At the r2SCAN level, BaAgCuGeTe$_{4}$ (space group P3$_{1}$, #144) shows a volume of 32.6 Å3/atom. At the PBEsol level, TiNbV3Mo (space group R3m) shows a volume of 15.0 Å3/atom. According to r2SCAN+rVV10, Cs4OI2 (space group I4/mmm) has a volume of 45.4 Å3/atom. At the r2SCAN level, TaAsO$_{5}$ (space group P$\bar{1}$, #2) shows a volume of 10.5 Å3/atom. According to r2SCAN, HgZn$_{2}$Sb$_{3}$ (space group P2$_{1}$/c, #14) has a volume of 27.4 Å3/atom. According to r2SCAN, La$_{4}$Ni$_{5}$Cu$_{2}$ (space group P2/m, #10) has a volume of 19.7 Å3/atom. According to r2SCAN, NaZnSnSb (space group P2$_{1}$2$_{1}$2$_{1}$, #19) has a volume of 26.5 Å3/atom. At the r2SCAN level, Zr$_{3}$CuSi$_{3}$As$_{3}$ (space group P4/nmm, #129) shows a volume of 17.4 Å3/atom. At the r2SCAN level, In$_{3}$S$_{4}$ (space group R$\bar{3}$m, #166) shows a volume of 23.0 Å3/atom. In the lab, In3S4 (Fd-3m) shows a volume of 22.02 Å³/atom (diffraction). According to PBEsol, Ca$_{4}$TlPb$_{3}$ (space group Im$\bar{3}$m, #229) has a volume of 28.9 Å3/atom. According to r2SCAN, Zn$_{3}$BeSi$_{2}$O$_{8}$ (space group C2, #5) has a volume of 10.4 Å3/atom. At the r2SCAN+rVV10 level, Cu$_{2}$B$_{3}$N$_{3}$I$_{2}$ (space group P321, #150) shows a volume of 17.1 Å3/atom. According to HSE06, Ti$_{2}$PoO$_{6}$ (space group P$\bar{1}$, #2) has a volume of 12.3 Å3/atom. According to r2SCAN+rVV10, LiBaSb (space group P6$_{3}$/mmc, #194) has a volume of 31.6 Å3/atom. Experimentally, it has a volume of 31.22 Å³/atom (293 K, diffraction). According to r2SCAN, GaGeO$_{3}$ (space group P$\bar{3}$1m, #162) has a volume of 12.6 Å3/atom. According to r2SCAN, Ca$_{2}$AgO$_{3}$ (space group Immm, #71) has a volume of 13.7 Å3/atom. According to r2SCAN, CuNi$_{6}$O$_{12}$ (space group Imm2, #44) has a volume of 9.9 Å3/atom. At the r2SCAN+rVV10 level, Ba2RuC18H18Cl6 (space group P-1) shows a volume of 11.6 Å3/atom. According to r2SCAN, Lu$_{3}$O$_{4}$F (space group C2/c, #15) has a volume of 13.8 Å3/atom. At the PBEsol level, BaAg$_{9}$ (space group C2/m, #12) shows a volume of 22.0 Å3/atom. According to r2SCAN, ZrRuRhAl (space group F$\bar{4}$3m, #216) has a volume of 15.4 Å3/atom. At the r2SCAN+U level, MnV$_{5}$O$_{12}$ (space group P1, #1) shows a volume of 9.8 Å3/atom. According to r2SCAN+rVV10, GeSiS$_{3}$ (space group P2$_{1}$/c, #14) has a volume of 23.1 Å3/atom. According to PBEsol, Pa$_{2}$CdC (space group P6$_{3}$/mmc, #194) has a volume of 20.0 Å3/atom. At the r2SCAN+U+rVV10 level, BeCo$_{2}$O$_{4}$ (space group Pnma, #62) shows a volume of 8.1 Å3/atom. According to r2SCAN, AgAuI$_{2}$ (space group Cc, #9) has a volume of 35.5 Å3/atom. At the r2SCAN level, K2Ca6Si4O15 (space group P2/c) shows a volume of 13.0 Å3/atom. According to r2SCAN+rVV10, ZnGa$_{2}$GeN$_{4}$ (space group Pmn2$_{1}$, #31) has a volume of 11.3 Å3/atom. At the r2SCAN level, YGa(BO$_{3}$)$_{2}$ (space group R$\bar{3}$, #148) shows a volume of 10.1 Å3/atom. According to r2SCAN+rVV10, Hf$_{4}$GeN$_{3}$ (space group P6$_{3}$/mmc, #194) has a volume of 13.3 Å3/atom. According to r2SCAN, NaCoPdO4 (space group Imma) has a volume of 11.0 Å3/atom. According to r2SCAN, BaPt$_{3}$Ge$_{2}$ (space group P6/mmm, #191) has a volume of 19.7 Å3/atom.